First-principles data

At the PET-OMat-S (machine-learned potential) level, NiCoPtAl3 (P4mm) shows a cell volume per atom of 12.8 Å³ per atom.
At the PET-OMAD-S (machine-learned potential) level, Mg5Hg3S4Se4 (R3m) (-3% biaxial strain in the (0001) plane) shows a cell volume per atom of 24.5 Å³ per atom.
At the PBE+D4 level, tetragonal AlGa2PAs2 (I-4m2) shows a cell volume per atom of 22.0 Å³ per atom.
According to DFT (PBE), rhombohedral Ta5CAs4 (R-3m) (under an applied pressure of 3 GPa) has a cell volume per atom of 16.2 Å³ per atom.
At the DFT (PBEsol) level, monoclinic AlGa2ScO6 (Cm) shows a cell volume per atom of 10.8 Å³ per atom.
According to PBE+U, Li8NiO5F (P63) has a cell volume per atom of 9.6 Å³ per atom.
According to EAM (force field), monoclinic MoW2Ta (P2/m) (-2% uniaxial deformation along [010]) has a cell volume per atom of 16.2 Å³ per atom.
At the revPBE+D3 level, orthorhombic In3PSb2 (Imm2) (-1.5% uniaxial deformation along [100]) shows a cell volume per atom of 32.2 Å³ per atom.
According to PET-OMat-S (machine-learned potential), trigonal LiSbSe2 (P3m1) has a cell volume per atom of 29.9 Å³ per atom.
According to MACE-MPA-0 (machine-learned potential), orthorhombic OsNa2Cl3Br3 (Fmm2) has a cell volume per atom of 31.1 Å³ per atom.
At the PW91 level, monoclinic tantalum diarsenide (C2/m) ((010) in-plane biaxial strain of +1.6%) shows a cell volume per atom of 18.8 Å³ per atom.
At the GFN1-xTB (tight binding) level, orthorhombic B5N2P3 (Imm2) ((010) in-plane biaxial strain of +1%) shows a cell volume per atom of 9.5 Å³ per atom.
At the DFT (PBE) level, α-alumina ((0001) in-plane biaxial strain of -2.4%) shows a cell volume per atom of 8.4 Å³ per atom. In experiments on unstrained Al2O3 (R-3c), the volume is 8.47 Å³/atom (diffraction).
At the PET-OMAD-S (machine-learned potential) level, tetragonal TiHfC2O8 (I-4m2) (under an applied pressure of 1.5 GPa) shows a cell volume per atom of 8.7 Å³ per atom.
At the DFT (PBEsol) level, tetragonal SnTiPb2O6 (I4/m) shows a cell volume per atom of 12.7 Å³ per atom.
According to PBE+D3(BJ), trigonal Zn3Se2Te (P-3m1) has a cell volume per atom of 20.2 Å³ per atom.
At the DFT (PBEsol) level, L12 Zn3Nb (Pm-3m) shows a cell volume per atom of 14.6 Å³ per atom. In the lab, it shows a volume of 15.22 Å³/atom (diffraction).
According to DFT (PBE), tetragonal Zr2SrBaO6 (P4/mmm) has a cell volume per atom of 14.8 Å³ per atom.
At the DFT (PBE) level, orthorhombic Co2BeO3 (Imm2) (remark: not the ground state) shows a cell volume per atom of 9.7 Å³ per atom.
According to DFT (PBEsol), tetragonal AlInSc2N4 (I-4m2) ((100) in-plane biaxial strain of +1.6%) has a cell volume per atom of 11.2 Å³ per atom.
According to DFT (PBEsol), rhombohedral GaInAsSb (R3m) (-0.75% uniaxial deformation along [11-20]) has a cell volume per atom of 28.3 Å³ per atom.
According to DFT (PBEsol), trigonal Al2GaPAs2 (P3m1) (under an applied pressure of 2 GPa) has a cell volume per atom of 21.5 Å³ per atom.
According to DFT (PBEsol), trigonal Sn2LaGe2 (P-3m1) has a cell volume per atom of 25.9 Å³ per atom.
At the PET-OMat-S (machine-learned potential) level, tetragonal Ni2NbHf (P4/mmm) shows a cell volume per atom of 15.3 Å³ per atom.
At the DFT (r2SCAN) level, orthorhombic CuPtAsS2 (Cmc2_1) (+1.2% uniaxial deformation along [010]) shows a cell volume per atom of 17.6 Å³ per atom. Measurements on unstrained CuPtAsS2 (Cmc21) find a volume of 17.45 Å³/atom (diffraction).
According to DFT (PBE), rhombohedral InBP2 (R3m) ((10-10) in-plane biaxial strain of -3%) has a cell volume per atom of 17.9 Å³ per atom.
According to MACE-MPA-0 (machine-learned potential), trigonal NbMoN (P3m1) has a cell volume per atom of 12.7 Å³ per atom.
According to DFT (r2SCAN), trigonal AlInSb2 (P3m1) (-1% uniaxial deformation along [11-20]) has a cell volume per atom of 32.1 Å³ per atom.
At the CHGNet 0.3.0 (machine-learned potential) level, chalcopyrite copper indium sulfide (+0.75% uniaxial deformation along [110]) shows a cell volume per atom of 21.7 Å³ per atom. In the lab, unstrained CuInS2 (I-42d) shows a volume of 21.04 Å³/atom (diffraction).
At the DFT-LDA level, tetragonal TiHfPb2O6 (I4mm) shows a cell volume per atom of 12.7 Å³ per atom.
At the PBE+D3(BJ) level, monoclinic ZnMg2Cl6 (C2/m) ((100) in-plane biaxial strain of +1%) shows a cell volume per atom of 22.1 Å³ per atom.
At the SevenNet-0 (machine-learned potential) level, trigonal Fe2Mn (P-3m1) ((10-10) in-plane biaxial strain of -1.5%) shows a cell volume per atom of 11.1 Å³ per atom.